{"formula": "Ti2NbHfO8", "sg": "Pmmm, orthorhombic", "case": "under biaxial strain of +2% in the (100) plane", "xc": "DFT-PBE", "atomic volume [Å³ per atom]": 11.9}
{"formula": "Al4Ga3PAs6", "sg": "Cm, monoclinic", "case": "under biaxial strain of +1% in the (100) plane", "xc": "GFN1-xTB (tight binding)", "atomic volume [Å³ per atom]": 22.8}
{"formula": "Ti2P2As3Cl3", "sg": "Cm", "xc": "DFT (LDA)", "atomic volume [Å³ per atom]": 19.8}
{"formula": "TaNbCN", "sg": "P-6", "case": "-1% uniaxial strain along [0001]", "xc": "PET-OMat-S (machine-learned potential)", "atomic volume [Å³ per atom]": 11.9}
{"formula": "lithium thiophosphate (Li3PS4)", "sg": "I-42m, tetragonal", "case": "uniaxial strain ∥ [110]: -2%", "xc": "RPBE+D3", "atomic volume [Å³ per atom]": 19.1}
{"formula": "Ga2La", "sg": "P6/mmm, hexagonal", "xc": "DFT-PBEsol", "remark": "doubtful", "atomic volume [Å³ per atom]": 23.3, "measured": "volume = 23.79 Å³/atom (diffraction)"}
{"formula": "NbHfN2", "sg": "P3m1, trigonal", "xc": "MACE-MPA-0 (machine-learned potential)", "remark": "doubtful: it relaxed to a cell whose proportions differ from the given one's by over 8%", "atomic volume [Å³ per atom]": 13.7}
{"formula": "CuPt-ordered GaInAs2", "xc": "DFT-PBE", "atomic volume [Å³ per atom]": 26.7}
{"formula": "α-lead orthovanadate", "sg": "C2, monoclinic", "xc": "DFT (r2SCAN)", "atomic volume [Å³ per atom]": 15.2, "measured": "Pb3V2O8 (R-3m): volume = 16.27 Å³/atom (diffraction)"}
{"formula": "InAg2", "sg": "P63/mmc, hexagonal", "case": "at a pressure of 5 GPa", "xc": "PET-OMat-S (machine-learned potential)", "atomic volume [Å³ per atom]": 18.6}
{"formula": "B2 FeCo", "sg": "Pm-3m, cubic", "case": "at a pressure of 3 GPa", "xc": "EAM (force field)", "atomic volume [Å³ per atom]": 11.2, "measured": "FeCo (Pm-3m) at ambient pressure: volume = 11.66 Å³/atom (diffraction)"}
{"formula": "SrSnO3", "sg": "Imma", "xc": "DFT-PBE", "atomic volume [Å³ per atom]": 13.8, "measured": "SrSnO3 (Pnma): volume = 13.13 Å³/atom (diffraction)"}
{"formula": "Al2PAs", "sg": "R3m", "case": "-1.2% biaxial strain in the (0001) plane", "xc": "DFT-PBEsol", "atomic volume [Å³ per atom]": 21.3}
{"formula": "Sn2InAg5", "sg": "Pmm2, orthorhombic", "case": "under biaxial strain of +1.6% in the (010) plane", "xc": "DFT-PBE", "atomic volume [Å³ per atom]": 20.9}
{"formula": "TiTaC2", "sg": "P4/mmm, tetragonal", "case": "at a pressure of 15 GPa", "xc": "MACE-MPA-0 (machine-learned potential)", "atomic volume [Å³ per atom]": 10.2}
{"formula": "Ni8SiGe7", "sg": "Pm", "case": "+2.4% biaxial strain in the (001) plane", "xc": "DFT-PBEsol", "atomic volume [Å³ per atom]": 13.2}
{"formula": "δ′-dititanium nitride", "sg": "I41/amd, tetragonal", "case": "under biaxial strain of -0.8% in the (001) plane", "xc": "PET-MAD-S 1.6 (machine-learned potential)", "atomic volume [Å³ per atom]": 12.4, "measured": "unstrained Ti2N (I41/amd): volume = 12.58 Å³/atom (diffraction)"}
{"formula": "HfZrO4", "sg": "P-4m2, tetragonal", "xc": "MACE-MPA-0 (machine-learned potential)", "atomic volume [Å³ per atom]": 11.5}
{"formula": "Ti3WO8", "sg": "C2/m, monoclinic", "xc": "DFT-PBEsol", "remark": "doubtful", "atomic volume [Å³ per atom]": 10.6}
{"formula": "Ga2In3P3As2", "sg": "R3m, rhombohedral", "xc": "SevenNet-0 (machine-learned potential)", "atomic volume [Å³ per atom]": 25.3}
{"formula": "Ca3GeO", "sg": "Imma, orthorhombic", "xc": "DFT (r2SCAN)", "atomic volume [Å³ per atom]": 20.9, "measured": "Ca3GeO (Pm-3m): volume = 21.14 Å³/atom (diffraction)"}
{"formula": "NbRuSr2O6", "sg": "P4/mmm, tetragonal", "case": "under biaxial strain of -0.8% in the (110) plane", "xc": "DFT-PBE", "atomic volume [Å³ per atom]": 12.8}
{"formula": "VGe2Sb", "sg": "R3m, rhombohedral", "case": "under biaxial strain of -1.6% in the (0001) plane", "xc": "PET-OMAD-S (machine-learned potential)", "atomic volume [Å³ per atom]": 18.9}
{"formula": "body-centered cubic lithium metal", "xc": "MACE-MPA-0 (machine-learned potential)", "atomic volume [Å³ per atom]": 20.2, "measured": "volume = 21.05 Å³/atom (20 K, diffraction)"}
{"formula": "MgCl2", "sg": "I-42d", "xc": "DFT-PBE", "atomic volume [Å³ per atom]": 33.1, "measured": "MgCl2 (P-3m1): volume = 22.68 Å³/atom (diffraction)"}
{"formula": "WTiO5", "sg": "Amm2, orthorhombic", "case": "uniaxial strain ∥ [001]: +4.5%", "xc": "DFT (r2SCAN)", "atomic volume [Å³ per atom]": 13.2}
{"formula": "hafnium titanate (HfTiO4)", "sg": "P-4m2, tetragonal", "xc": "DFT (LDA)", "atomic volume [Å³ per atom]": 10.0}
{"formula": "luzonite-type AlGa3As4", "case": "under biaxial strain of -1.2% in the (001) plane", "xc": "DFT (r2SCAN)", "atomic volume [Å³ per atom]": 22.6}
{"formula": "Ru4NbMoTi2", "sg": "Pmmm, orthorhombic", "case": "under biaxial strain of -1.2% in the (100) plane", "xc": "DFT (r2SCAN)", "atomic volume [Å³ per atom]": 14.6}
{"formula": "Cu2SbBr", "sg": "P3m1, trigonal", "xc": "PBE+D3(BJ)", "atomic volume [Å³ per atom]": 23.3}
{"formula": "TaWV2", "sg": "Fm-3m, cubic", "xc": "PET-OMat-S (machine-learned potential)", "atomic volume [Å³ per atom]": 15.2}
{"formula": "CuCo2O3", "sg": "I4/mmm", "xc": "DFT-PBE", "remark": "not the ground state", "atomic volume [Å³ per atom]": 9.8}